Simulation summary

Compound; Symmetry; Case; Method; Remark; Result; lab value
zinc aluminum selenide; I-4, tetragonal; -; r2SCANh; -; V/N 24.1 A^3/atom; volume = 23.58 Å³/atom (diffraction)
ZrSr7Si6O21; R-3, rhombohedral; -; an estimate of Ce³⁺'s light (PBEsol ΔSCF and a learned potential's force constants, scaled to measurement); -; est. Ce(III) 5d-to-4f transition energy in emission 3.45 eV; -
Co3Fe2Si; P-3m1, trigonal; (11-20) surface plane; r²SCAN; -; specific surface energy 2.47 J/m2; -
lithium indium ditelluride; I-42d, tetragonal; -; HSE06+D3; -; computed band gap 2.47 eV; band gap = 1.5 eV (tetragonal, direct)
Ag2GeSe2S; Cmc2_1, orthorhombic; -; HSE06+D3; -; "computed minimum vertical gap between the valence and conduction bands 1.47 eV; computed band gap in the presence of spin-orbit coupling 1.17 eV; density 5.66 g/cc; energy above the lowest-energy combination of other phases 33 meV/atom"; -
InMgCuTe3; I-42d, tetragonal; -; r2SCAN+rVV10; -; "hydrogenic donor binding energy 14.2 meV; effective donor Bohr radius aD 47.3 angstrom; static relative permittivity εr screening a point charge 10.7"; -
MgFeIr; P4/nmm; -; r²SCAN; the magnetic order is undecided; "maximum local moment m_max 3.13 μ_B; saturation magnetic polarisation Js 0.89 T; absolute DOS spin polarization at EF 4 %; energy of the lowest non-ferromagnetic order relative to the ferromagnetic state 4 meV per magnetic atom"; -
RuSi2; Cmce; (110) surface; r2SCAN+rVV10; -; specific surface energy 1.86 J/m2; -
Nb2RaO6; P2_1/c, monoclinic; (1 0 2) surface plane; r²SCAN; -; specific surface energy 0.90 J/m2; -
Ga2InN3; Cmc2_1, orthorhombic; -; HSE; -; computed minimum vertical gap between the valence and conduction bands 2.16 eV; -
Co7Y2; R-3m, rhombohedral; (10-11) surface plane; r²SCAN; -; specific surface energy 1.71 J/m2; -
Ta18Zr18C27O; C2/m, monoclinic; no spin; r²SCAN; -; formation enthalpy -0.91 eV/atom; -
Sr3PdSb2; Pnma; -; r2SCANh; -; computed band gap 0.76 eV; -
Pd3CdO4; Pm-3n, cubic; (2 1 1) surface plane; r²SCAN; -; "r2SCAN-calculated hydrogen adsorption energy ΔE_H -1.03 eV; energy of adsorption of CO (r²SCAN meta-GGA) -1.745 eV; r2SCAN adsorption energy of H relative to that of CO 0.72 eV"; -
ZrHf4C4; I4/m, tetragonal; (3 1 0) surface plane; r²SCAN; -; specific surface energy 2.01 J/m2; -
MgPt3; Pm-3m; -; GGA-PBEsol; -; computed band gap 0.00 eV; -